Calculated properties

## intermetallic MnNi7 (#187)
HISS results
computed VBM–CBM gap: 0.0 eV

## Ta2WRu4Co (C2/m)
vdW-DF results
computed VBM–CBM gap: 0.0 eV

## RuPd4Zn5 (P4/mmm)
LDA results
computed VBM–CBM gap: 0.0 eV

## hafnium cobalt selenide Hf6CoSe2 (#189), +1.6% uniaxial strain along [1-100]
HSE06 results
computed VBM–CBM gap: 0.0 eV

## silver gold indium antimonide AgAu5In4Sb4 (#2)
mBEEF results
computed VBM–CBM gap: 0.0 eV

## ordered MoAs0.5P0.5 (#25)
PBEsol+DMFT results
computed VBM–CBM gap: 0.0 eV

## ZrMnIr (Imma)
MS-PBEl results
computed VBM–CBM gap: 0.0 eV

## AgSc3As2Te2 (#115)
HSE06 results
computed VBM–CBM gap: 1.6 eV

## Ta2CrFe (Fm-3m)
revTPSS results
computed VBM–CBM gap: 0.0 eV

## Zr2SiC (#194), on the lattice of Nb2SiC
PBEsol results
computed VBM–CBM gap: 0.0 eV

## P (#205)
PBEsol+D3(BJ) results
computed VBM–CBM gap: 1.7 eV
measured: P (black phosphorus (orthorhombic), Cmce): band gap = 0.33 eV (4.4 K, scanning tunneling spectroscopy)

## Cu8GaGe2 (Immm), on the lattice of Ni8GaGe2
HSE06 results
computed VBM–CBM gap: 0.0 eV